Simulation summary

BiPdSb [P-1] was studied in PET-OMat-S (machine-learned potential), where its volume equals 24.9 Å³/atom.
Ni2MgO3 [P-3m1] was studied in SevenNet-0 (machine-learned potential), where its volume equals 9.5 Å³/atom.
NiIrTi2Si2 [P21/m] was studied in DFT (PBE), where its volume equals 14.0 Å³/atom.
carbon [Ia-3] was studied in SCC-DFTB+LJ (tight binding), where its volume equals 5.7 Å³/atom. As measured, C (Fd-3m) has a volume of 5.67 Å³/atom (303 K, diffraction).
chromium gallium carbide MAX phase was studied in PET-MAD-S 1.6 (machine-learned potential), where its volume equals 10.9 Å³/atom.
CdZnSSe [I212121] was studied in PET-OMat-S (machine-learned potential), where its volume equals 24.7 Å³/atom.
GeSiCSn [P3m1] was studied in DFT (PBEsol), where its volume equals 18.3 Å³/atom.
Within PET-OMat-S (machine-learned potential), GeSnC2 [R3m] is found to have a volume of 14.8 Å³/atom.
SnHfGe2O8 [I-4] was studied in MACE-MPA-0 (machine-learned potential), where its volume equals 10.6 Å³/atom.
Within DFT (PBEsol), AlGa2Zn6BN8 [P1] is found to have a volume of 13.2 Å³/atom.
Within PET-MAD-S 1.6 (machine-learned potential), Mg3AsSb [Pmm2] is found to have a volume of 26.3 Å³/atom.
Within DFT-LDA, Au [Fm-3m] is found to have a volume of 16.7 Å³/atom. In the lab, it shows a volume of 16.88 Å³/atom (293 K, diffraction).